Calculated properties

With B3LYP, we obtain for BeCd7Si8As12P4 (space group P1) a mean atomic volume of 24 Å³/atom.

Calculations on Mo10As7 (space group Pm) with r²SCAN yield a mean atomic volume of 17 Å³/atom.

With HSEsol, we obtain for rock-salt strontia a mean atomic volume of 17 Å³/atom. Experiment gives it a volume of 14.99 Å³/atom (diffraction).

With HSE, we obtain for orthorhombic CdBeS2 (space group Pna2_1) a mean atomic volume of 19 Å³/atom.

With r²SCAN, we obtain for LuIn3O6 (space group Ia-3) a mean atomic volume of 13 Å³/atom.

Calculations on cubic Np4Tc7Ge6 (space group Im-3m) with r²SCAN yield a mean atomic volume of 17 Å³/atom.

With HSE06+D3, we obtain for tetragonal ordered In0.5Al0.5P (space group I-42d) a mean atomic volume of 22 Å³/atom.

Calculations on BiB3S6 (space group P63/m) with r²SCAN yield a mean atomic volume of 24 Å³/atom.

Calculations on Sn2Se3 (space group C2/m) with r2SCAN+rVV10 yield a mean atomic volume of 28 Å³/atom.

Calculations on monoclinic CuV3O9 (space group C2/c) with r²SCAN yield a mean atomic volume of 15 Å³/atom.

Calculations on rhombohedral ThTaN3 (space group R-3c) with r²SCAN yield a mean atomic volume of 13 Å³/atom.

With r2SCAN+rVV10, we obtain for triclinic Hg6Cd11SnSe6S12 (space group P1) a mean atomic volume of 26 Å³/atom.

Calculations on trigonal ScZrMnAl3 (space group P-3m1) with r²SCAN yield a mean atomic volume of 18 Å³/atom.

With r²SCAN, we obtain for cuspidine-type Pr4Ga2O9 a mean atomic volume of 16 Å³/atom. Measurements on it find a volume of 15.62 Å³/atom (295 K, diffraction).

Calculations on orthorhombic Sc2PtGe6 (space group Cmmm) with r²SCAN yield a mean atomic volume of 18 Å³/atom.

Calculations on monoclinic CuP15 (space group P2_1/c) with r²SCAN yield a mean atomic volume of 22 Å³/atom.

With r²SCAN, we obtain for cubic YNi4Zn (space group F-43m) a mean atomic volume of 13 Å³/atom.

With GGA-PBEsol, we obtain for trigonal LiHf2N3 (space group P-3m1) a mean atomic volume of 11 Å³/atom.

With r2SCAN+rVV10, we obtain for rhombohedral ordered HgTe0.5S0.5 (space group R3m) a mean atomic volume of 30 Å³/atom.

Calculations on tetragonal AgHg2InTe4 (space group I-42m) with HSE06+D3 yield a mean atomic volume of 33 Å³/atom.

With r²SCAN, we obtain for hexagonal Ti3Mo2Au3C4 (space group P6_3/mmc) a mean atomic volume of 13 Å³/atom.

With HSE, we obtain for Cu2Al2TeSe3 (space group C2) a mean atomic volume of 23 Å³/atom.

With r2SCAN+U, we obtain for tetragonal CuMoO4 (copper(II) molybdate) (space group P4_2/m) a mean atomic volume of 23 Å³/atom. Experimentally, CuMoO4 (P-1) has a volume of 11.13 Å³/atom (diffraction).

Calculations on tetragonal Ba4Zn4Ge19 (space group I-42m) with r²SCAN yield a mean atomic volume of 23 Å³/atom.